Computed values

Task: estimate the r2SCAN result for Pt2HgTe3 [P-3m1] (-3% (0001) biaxial strain).
Answer: volume 24.7 Å³ per atom

Q: What does PBE give for chalcopyrite copper gallium diselenide (-1.5% (001) biaxial strain)?
A: The lowest optical phonon at the zone centre (negative if imaginary) is 62.45 cm⁻¹.

In the lab, unstrained W0.5Mo0.5S2 (alloy, P63/mmc) shows a smallest direct gap of 1.86 eV (300 K, A exciton transition energy, exciton binding not added).
Task: estimate the PBE+D3(BJ) result for ordered W0.5Mo0.5S2 [P-6m2] (+4.5% (0001) biaxial strain).
Answer: theoretical smallest direct gap 1.105 eV

Q: What does PBE give for Ga2Al3P3As2 [R3m] (-0.75% (0001) biaxial strain)?
A: The electron effective mass is 0.37 electron masses.

Task: estimate the PET-OMat-S (machine-learned potential) result for NbVO4 [I4_1md] (-1.5% strain applied along the [001] axis).
Answer: volume 11.6 Å³ per atom

Task: estimate the PET-OMAD-S (machine-learned potential) result for Hf3Si5C8 [P-4].
Answer: volume 12.2 Å³ per atom

Q: What does MACE-MPA-0+D3(BJ) (machine-learned potential) give for TiSiO4 [Cmmm] (-2% biaxial strain in the (001) plane) (remark: without LO-TO splitting)?
A: The highest zone-center phonon is 893 cm⁻¹.

Task: estimate the r2SCAN+D3(BJ) result for Hf3Zr2S3Se7 [P3m1] (-0.75% biaxial strain in the (0001) plane).
Answer: volume 24.2 Å³ per atom

Task: estimate the MACE-MPA-0 (machine-learned potential) result for BiAlSe3 [R3c].
Answer: bulk modulus 45 GPa

Task: estimate the PET-OMAD-S (machine-learned potential) result for CuAl3 [Pm-3m].
Answer: elastic Debye temperature 391.8 K

Task: estimate the GFN1-xTB (tight binding) result for ordered In0.25Ga0.75N [Cm] (+1.5% (100) biaxial strain).
Answer: volume 14.2 Å³ per atom

Task: estimate the PET-OMAD-S+D3(BJ) (machine-learned potential) result for ordered In0.5Ga0.5N [P3m1] (remark: without LO-TO splitting).
Answer: highest zone-center phonon 658 cm⁻¹

Measurements on WSSe (alloy, P63/mmc) find an optical gap of 1.77 eV (1 layer, micro-photoluminescence peak).
Q: What does r2SCAN give for WSSe [P-6m2] (+2% (0001) biaxial strain)?
A: The theoretical smallest direct gap is 0.820 eV.

Task: estimate the SevenNet-l3i5 (machine-learned potential) result for Co2PtPd [P4mm] (-1.2% (110) biaxial strain).
Answer: volume 13.5 Å³ per atom

Task: estimate the PBE result for ScNbNi2 [Pm] (-1.2% strain applied along the [100] axis).
Answer: density of states within about 0.2 eV of the Fermi level 0.714 states/eV per atom and mean Fermi velocity 2.133 10⁵ m/s

Q: What does PBE+U give for CaMnCo4O8 [F-43m]?
A: The formation energy is -1.71 eV per atom.

Q: What does PBE give for cubic aluminum phosphide?
A: The hole mass (harmonic mean over directions) is 0.346 m_e.

Task: estimate the MEAM (force field) result for Fe13Mn3 [P4/mmm] (+0.75% biaxial strain in the (001) plane).
Answer: volume 11.9 Å³ per atom

Task: estimate the PBE result for Ba3ZnP2S [P4/mmm] (at 1.5 gigapascals).
Answer: lattice constant a 4.601 Å, lattice constant c 10.79 Å, density 4.154 g/cm³, mean distance to the nearest neighbour 2.726 Å, shortest distance from Ba to its first shell of neighbours 3.094 Å and longest distance from Ba to its first shell of neighbours 3.255 Å

Task: estimate the PET-OMAD-S (machine-learned potential) result for Sc5AlN6 [Cm] (remark: without LO-TO splitting).
Answer: highest zone-center phonon 689 cm⁻¹

Q: What does MACE-MPA-0 (machine-learned potential) give for ordered ZnS0.875Se0.125 [P3m1] (+1.5% (0001) biaxial strain)?
A: The energy relative to the unstrained cell is 4.000 meV/atom and the mean in-plane stress, positive in tension is 2.017 GPa.

Q: What does PBEsol give for Al4AsPS3 [P-6m2]?
A: The volume is 19.1 Å³ per atom.

Task: estimate the MACE-MPA-0 (machine-learned potential) result for Hf2ZrTiO8 [Pm] (-3% (001) biaxial strain).
Answer: energy relative to the unstrained cell 10.76 meV/atom and mean in-plane stress, positive in tension -5.185 GPa

Task: estimate the PBEsol result for B3AlN2P2 [P3m1].
Answer: hole mass (harmonic mean over directions) 0.377 m_e, shear modulus (Hill average) 121.7 GPa, Young's modulus (Hill average) 301.6 GPa, elastic constant C11 359.5 GPa and elastic constant C12 136.6 GPa